With r²SCAN+rVV10, we obtain for RuSi2 [Fm-3m] (on the lattice of CoSi2) a theoretical VBM–CBM gap of 0.00 eV.

With HSE06@PBE, we obtain for K2TeO3 [P-3, trigonal] a theoretical VBM–CBM gap of 4.75 eV.

With DFT-PBEsol, we obtain for copper zinc oxide (Cu2ZnO4) [I41/a, tetragonal] (biaxially strained by +1% in the (110) plane, cell otherwise fixed) an energy difference ΔE with respect to the unstrained lattice of 2.384 meV/atom and a mean in-plane stress (negative in compression) of 3.625 GPa.

Calculations on BaMn2SnO6 [P4/mmm] (at 1.5 GPa) with DFT (LDA) yield a density of electronic states g(E) within roughly 0.2 eV on either side of the Fermi level of 0.261 states/eV per atom, a spin polarization near the Fermi level of 50.27 % and a maximum local spin moment of 2.747 Bohr magnetons.

Calculations on rutile VO2 [P42/mnm] (-2% uniaxial strain along [001]) with DFT-PBEsol yield a net spin moment of 0.32 μ_B/atom.

With DFT-PBEsol, we obtain for a two-dimensional structure of WReS3Se a mean nearest-neighbour distance of 2.404 angstrom, a thickness between the outermost atoms of 3.450 angstrom, a unit-cell edge length a of 3.128 angstrom, a b of 5.479 angstrom and an average Re-site bond length (6 nearest neighbors) of 2.412 angstrom.

With DFT-PBEsol, we obtain for gold chromium telluride (AuCrTe2) [P-3m1, trigonal] a net spin moment of 0.80 μ_B/atom.

Calculations on barium lanthanum niobium oxide (Ba2LaNbO6) [C2/m, monoclinic] with HSEsol yield a theoretical VBM–CBM gap of 4.54 eV.

Calculations on LiH4CoO4 [P-1, triclinic] with rVV10 yield a harmonic mean of the directional hole effective masses of 5.617 m_0.

With DFT-r2SCAN, we obtain for NbTiSi4 [C2/m] (-0.75% biaxial strain in the (001) plane) a volume per atom of 14.4 A^3/atom.

With GFN1-xTB (tight binding), we obtain for Mo3SnS4Se4 [Pmm2, orthorhombic] (remark: doubtful: it relaxed to a cell whose proportions differ from the given one's by over 8%) a volume per atom of 19.1 A^3/atom.

Calculations on 6H-SiC [P63mc, hexagonal] with revPBE yield a volume per atom of 10.7 A^3/atom. In experiments on it, the volume is 10.36 Å³/atom (6-layer polytype, diffraction).

Calculations on V2Al5 [P4/mbm] (-0.5% biaxial strain in the (001) plane) with DFT-PBEsol yield a density of electronic states g(E) within roughly 0.4 eV on either side of the Fermi level of 0.583 states/eV per atom, an energy difference ΔE with respect to the unstrained lattice of 0.628 meV/atom and a mean in-plane stress (negative in compression) of -1.487 GPa.

Calculations on vanadium gallium oxide (V2GaO4) [Fd-3m, cubic] with DFT-PBEsol (remark: doubtful: it includes the strain energy of another functional's geometry) yield a formation energy of -2.07 eV/atom.

Calculations on intermetallic TaMo2Cu2Al6 [Cm, monoclinic] with PET-OMat-S (machine-learned potential) yield a volume per atom of 15.0 A^3/atom.

Calculations on GeBiSbTe4 [C2/m, monoclinic] (biaxial ε∥ = +2%, (001) plane) with DFT-PBE yield a unit-cell edge length a of 27.43 angstrom, a b of 4.432 angstrom, a c-axis lattice parameter of 7.412 angstrom, a ρ of 6.755 g/cm³, a mean nearest-neighbour distance of 2.987 angstrom and a min. Bi–1NN distance of 3.100 angstrom.

With GFN1-xTB (tight binding), we obtain for ordered Ge0.5Si2.5N4 [R-3m, rhombohedral] (biaxial ε∥ = -1.5%, (0001) plane) an energy difference ΔE with respect to the unstrained lattice of 7.167 meV/atom and a mean in-plane stress (negative in compression) of -8.570 GPa.

With SCAN, we obtain for indium osmium oxide (In2Os2O7) [Fd-3m, cubic] (lattice fixed to that of Bi2Os2O7) a density of electronic states g(E) within roughly 0.4 eV on either side of the Fermi level of 0.264 states/eV per atom, a spin polarization near the Fermi level of -81.99 % and a maximum local spin moment of 1.571 Bohr magnetons.

Calculations on intermetallic FeCoNi [I4mm, tetragonal] with DFT (LDA) yield a net spin moment of 1.57 μ_B/atom. When Fe0.3333Co0.3333Ni0.3333 (alloy, Fm-3m) is measured, the saturation moment per atom is 1.7 μB (5 K, SQUID magnetometry).

With GW (G0W0@PBEsol), we obtain for half-Heusler HfNiSn (-3% strain applied along the [111] axis) a theoretical Eg^dir of 1.631 eV.

With DFT-PBE, we obtain for scandium niobium oxide (ScNbO4) [Cmmm, orthorhombic] (biaxial ε∥ = +2.4%, (010) plane) an effective mass of electrons of 0.86 m_0.

Calculations on rutile TiO2 [P42/mnm, tetragonal] (biaxially strained by +1% in the (001) plane, cell otherwise fixed) with DFT-r2SCAN yield a theoretical Eg^dir of 2.214 eV. In experiments on unstrained TiO2 (rutile, P42/mnm), the smallest direct gap is 3.2 eV.

With DFT-PBE, we obtain for CaC2-type BaO2 (biaxial ε∥ = -2%, (110) plane) a unit-cell edge length a of 3.822 angstrom, a c-axis lattice parameter of 6.785 angstrom, a ρ of 5.676 g/cm³, a mean nearest-neighbour distance of 1.877 angstrom, a min. Ba–1NN distance of 2.646 angstrom and a maximum first-shell bond length around barium of 2.848 angstrom. In experiments on unstrained BaO2 (I4/mmm), a = 3.811, c = 6.822 Å (diffraction). In experiments on unstrained BaO2 (tetragonal, I4/mmm), the density is 5.43 g/cm³.

Calculations on a sheet of BiSbSeTe2 with DFT-PBEsol yield a unit-cell edge length a of 4.203 angstrom, a mean nearest-neighbour distance of 2.992 angstrom and a thickness between the outermost atoms of 7.115 angstrom.

Calculations on intermetallic TiRuPb [P-62m, hexagonal] (at 2 GPa) with DFT-PBE yield a density of electronic states g(E) within roughly 0.2 eV on either side of the Fermi level of 0.663 states/eV per atom.

With DFT-PBEsol, we obtain for ordered In0.625Ga0.375Te [C2, monoclinic] (biaxial ε∥ = +0.8%, (100) plane) a volume per atom of 29.7 A^3/atom.

With DFT-PBEsol, we obtain for indium aluminum arsenide (InAl2As3) [P3m1, trigonal] (+2.4% strain applied along the [0001] axis) (remark: without LO-TO splitting) a highest-frequency Γ mode without LO–TO splitting of 352 cm^-1.

Calculations on intermetallic Fe2Co5 [I4/mmm, tetragonal] with EAM (force field) yield a bulk modulus B0 of 157 GPa.

With PBE+D3(BJ), we obtain for Nb3MoS8 [Cm] (-1.2% biaxial strain in the (100) plane) a density of electronic states g(E) within roughly 0.4 eV on either side of the Fermi level of 0.508 states/eV per atom, an energy difference ΔE with respect to the unstrained lattice of 4.530 meV/atom and a mean in-plane stress (negative in compression) of -3.127 GPa.

Calculations on intermetallic PtCuAl [F-43m, cubic] with DFT (LDA) yield a volume per atom of 15.0 A^3/atom.

Calculations on molybdenum tin sulfide (MoSn4S10) [P-3m1, trigonal] with DFT (LDA) yield a density of electronic states g(E) within roughly 0.4 eV on either side of the Fermi level of 0.231 states/eV per atom.

With DFT-r2SCAN, we obtain for Zr5TiN6 [Pmmm] a density of electronic states g(E) within roughly 0.4 eV on either side of the Fermi level of 0.348 states/eV per atom.